First-principles data

Crystal  Symmetry  System  Method  Remark  Result  observed
titanite-type CaGe2O5  C2/c  -  GLLB-SC  -  theoretical direct band gap 5.157 eV  -
monoclinic Cu8In2Sb  No. 12  -  SevenNet-0 (machine-learned potential)  doubtful  average volume per atom 15.1 A^3/atom  -
tetragonal Nb3Al (triniobium aluminide)  No. 123  -  RPA@r²SCAN  -  E_form -0.18 eV atom⁻¹  Nb3Al (Pm-3n): formation enthalpy = -77 kJ/mol (powder, 298 K, Knudsen effusion vapour pressure)
triclinic HfSnSe4  No. 2  P-1 ordering, 67% unlike pairs  HSE06+D3(BJ)  -  theoretical band gap 0.89 eV  -
tetragonal Mo3Ta5  No. 123  -  PBEsol+SOC  -  electronic DOS in a window of about ±0.2 eV centered on the Fermi energy 0.824 states/eV per atom  -
triclinic Cs2AlGaC4O12  No. 2  uniaxial strain ε = +2% along [100]  RS-DDH  -  theoretical band gap 7.93 eV  -
cubic Sc4C3  No. 220  -  HSE06  -  a 7.205 Å; ρ 3.833 g/cm^3; average nearest-neighbor distance 2.249 Å; shortest Sc–neighbor distance in the first coordination shell 2.249 Å; largest Sc–ligand distance in the first coordination shell 2.249 Å  a = 7.207 Å (anti-Th3P4 type)
Ga5AlN3Sb3  Cm  -  PBEsol  -  theoretical band gap 0.00 eV  -
monoclinic NbMoCr2C2  No. 6  -  SevenNet-l3i5 (machine-learned potential)  without LO-TO splitting  highest optical phonon frequency at Γ 717 cm^-1  -
SnO  Pca21  -1.5% uniaxial strain along [100]  SCAN+rVV10  -  hole effective mass mh* harmonically averaged over directions 0.849 mₑ; median optical transition energy 4.454 eV; strain energy Es 1.344 meV atom⁻¹; longitudinal stress in uniaxial tension (+) or compression (−) -1.151 GPa  -
trigonal Nb4MoSi3C8  No. 156  -0.8% equibiaxial strain in (0001)  r²SCAN  -  average volume per atom 12.5 A^3/atom  -
tetragonal Sr3Sc2O6  No. 139  strained +4.5% in shear between [100] and [001]  r²SCAN+rVV10  -  theoretical direct band gap 2.937 eV  -
rhombohedral Cd7S5SeTe  No. 160  -  PET-OMat-S (machine-learned potential)  -  elastic stiffness constant C44 13.87 GPa; polycrystalline Poisson's ratio ν (Hill average) 0.348; polycrystalline longitudinal sound velocity 3.775 km/s; aggregate shear-wave velocity VS 1.820 km/s; Debye temperature from elastic constants 200.6 K  -
PbFCl-type yttrium oxide chloride  -  -  PBEsol  -  average volume per atom 16.4 A^3/atom  volume = 16.75 Å³/atom (diffraction)
orthorhombic Cs4Mg2Cd2BiSb3  No. 42  P = 1.5 GPa  r²SCAN  -  theoretical band gap 0.45 eV  -
trigonal Sn5SSe9  No. 156  -  r²SCAN+D3(BJ)  -  E_form -0.45 eV atom⁻¹  -
trigonal BiGaSeO6  No. 149  -  r²SCAN  doubtful: two programs disagree under PBEsol  E_form -1.27 eV atom⁻¹  -
triclinic In4Ta2O11  No. 2  -  PBEsol  -  electron band mass 0.33 mₑ  -
PbSnTe2  P4/mmm  -  PET-MAD-S 1.6 (machine-learned potential)  -  average volume per atom 33.8 A^3/atom  -
rhombohedral NpO2F2 (neptunyl difluoride)  No. 166  ε = +3% along [11-20], all other strain components zero  MACE-MPA-0+D3(BJ) (machine-learned potential)  -  lowest Γ-point phonon frequency excluding acoustic modes (imaginary reported as negative) 136.2 cm^-1  -
orthorhombic BaNa2GeSSe3  No. 36  -  PBEsol  -  average volume per atom 25.7 A^3/atom  -
orthorhombic UCdO4  No. 65  uniaxial strain ε = +0.8% along [001]  r²SCAN  without LO-TO splitting  highest optical phonon frequency at Γ 721 cm^-1  -
MnRhCoGe  F-43m  +2% uniaxial strain along [111], other dimensions held  v2-sregTM  -  magnetic moment per atom 1.25 Bohr magnetons per atom  MnRhCoGe (LiMgPdSn-type (Y-type) cubic Heusler, F-43m): saturation moment per atom = 1.225 μB (5 K, vibrating sample magnetometry up to 50 kOe)
trigonal Ba3MgTa2S9  No. 164  -  r²SCAN  -  E_form -1.77 eV atom⁻¹  -
cubic FeCo2Zn  No. 225  -  vdW-DF2  -  magnetic moment per atom 1.23 Bohr magnetons per atom  -
orthorhombic Na3LiO4  No. 38  -  HSE06  -  average volume per atom 14.0 A^3/atom  -
Ag3CuSe2  R32  -0.5% biaxial strain in the (11-20) plane  PBEsol  -  electronic DOS in a window of about ±0.2 eV centered on the Fermi energy 0.052 states/eV per atom; strain energy Es 0.319 meV atom⁻¹; mean in-plane stress σ∥ (positive = tensile) -0.484 GPa  -
orthorhombic CsPbBr3 (caesium lead bromide)  No. 63  uniaxial strain ε = +2% along [100]  N12  -  average volume per atom 39.8 A^3/atom  unstrained CsPbBr3 (Pnma): volume = 39.83 Å³/atom (diffraction)
rhombohedral CsRbSn2O3  No. 166  -  PBEsol  without LO-TO splitting  highest optical phonon frequency at Γ 672 cm^-1  -
γ-manganous sulfide  No. 186  P = 4.5 GPa  PBEsol+DMFT  not the ground state  maximum long-time d-shell magnetic moment in the paramagnetic phase 4.304 μB; instantaneous d-shell moment (maximum over sites) 4.368 μB  -
rhombohedral Zr6CSn  No. 148  -  HSE06  -  elastic stiffness constant C33 210.0 GPa; elastic stiffness constant C44 58.02 GPa; polycrystalline Poisson's ratio ν (Hill average) 0.278; polycrystalline longitudinal sound velocity 5.359 km/s; aggregate shear-wave velocity VS 2.972 km/s; Debye temperature from elastic constants 357.4 K  -
wolframite-type scandium orthoniobate  -  -  r²SCAN  -  Hill shear modulus 69.20 GPa; Hill-averaged Young's modulus 183.9 GPa; polycrystalline Poisson's ratio ν (Hill average) 0.329; polycrystalline longitudinal sound velocity 7.539 km/s; aggregate shear-wave velocity VS 3.804 km/s  -